DFT results

full-Heusler SnCo2Sc, ε_biax = -1.5% in the (001) plane by MS1 → calculated band-gap energy 0.00 eV
CdZnSeTe (space group P3m1), -3% biaxial strain in the (0001) plane by r²SCAN (remark: without LO-TO splitting) → highest phonon wavenumber at q = 0 (without LO–TO splitting) 228 cm^-1
CdZn2Se2S (space group Cc) by Stillinger-Weber (force field) → polycrystalline transverse sound velocity 2.570 km s⁻¹, Debye temperature derived from elastic moduli 298.3 K
Mn3Ir3CrV (space group P-6m2, no. 187), -1% [11-20] uniaxial strain by GGA-PBEsol (remark: without LO-TO splitting) → highest phonon wavenumber at q = 0 (without LO–TO splitting) 296 cm^-1
PdKRbBr4 (space group Pmmm, no. 47), shear strain of +1.12% between the [001] and [100] directions by r2SCANh → calculated band-gap energy 2.32 eV
InGaAlN3 (space group P3m1) by GGA-PBEsol → Debye temperature derived from elastic moduli 545.8 K
TiCuGe (space group P4/nmm) by SevenNet-l3i5 (machine-learned potential) → bulk modulus K 135 GPa
NbVIr2O8 (space group Immm) by r²SCAN (remark: without LO-TO splitting) → highest phonon wavenumber at q = 0 (without LO–TO splitting) 796 cm^-1
ceria (CeO2) (space group Fm-3m, no. 225), ε_biax = +1.5% in the (111) plane by r²SCAN → volume per atom 13.6 A^3/atom; vs lab value: unstrained CeO2 (Fm-3m): volume = 13.18 Å³/atom (298 K, diffraction)
AgCu3ScMg (space group R3m, no. 160) by r2SCAN-L → volume per atom 15.7 A^3/atom
AgLi4Cl5 (space group R3m, no. 160), +2% uniaxial deformation along [1-100], cell otherwise fixed by GGA-PBEsol → minimum optical phonon frequency ω_min at the Γ point (imaginary modes negative) 22.12 cm^-1, average ε∞ 2.781, long-wavelength index of refraction (isotropic average) 1.668
Ca4As2HBr (space group R-3m, no. 166) by HSE → calculated band-gap energy 2.14 eV